First-principles data

Zr$_2$Fe$_2$GeSb in I-42d; DFT-r2SCAN; volume 18.9 A^3/atom
K$_2$Pd in P6/mmm; PET-OMAD-S (machine-learned potential); volume 28.1 A^3/atom
Y$_3$O$_4$Br in P4/mmm; BLYP; volume 18.5 A^3/atom
MgCd$_2$Hg$_2$Te$_5$ in R3m; DFT-r2SCAN; volume 35.1 A^3/atom
Zr2MnHg in P4/mmm, at 7.5 GPa; PET-OMat-S (machine-learned potential); volume 18.1 A^3/atom
TaTiSi$_3$C$_5$ in Cm; DFT-PBEsol; volume 11.6 A^3/atom
Ba4Ru2SO7 in C2/m; DFT-PBEsol; volume 15.9 A^3/atom
MnCo$_7$ in Fm-3m, external pressure of 6 GPa; DFT-PBEsol; volume 10.1 A^3/atom
C$_6$H$_{18}$SSi$_2$ in C2/c, external pressure of 4 GPa; r2SCAN+D3(BJ); volume 7.8 A^3/atom [observed: C6H18SSi2 (C2/c) at ambient pressure: volume = 10.43 Å³/atom (100 K, diffraction)]
Pb2SnS3 in I4/mmm; MACE-MPA-0 (machine-learned potential); volume 26.5 A^3/atom
Zn$_6$Se$_4$TeS in C222; DFT-r2SCAN; volume 23.1 A^3/atom
MgCrRh$_2$ in P4/mmm; PET-OMat-S (machine-learned potential); volume 14.4 A^3/atom
AgCuAl$_2$S$_4$ in I-42m, external pressure of 20 GPa; PET-MAD-S 1.6 (machine-learned potential); volume 16.6 A^3/atom
TaMo6Cr in C2/m, Cmmm order; DFT-PBEsol; volume 15.1 A^3/atom
ScIr$_2$Cd in Fm-3m; DFT (LDA); volume 15.7 A^3/atom
Zr$_4$TiAl$_3$ in Fmmm; DFT-PBEsol; volume 19.0 A^3/atom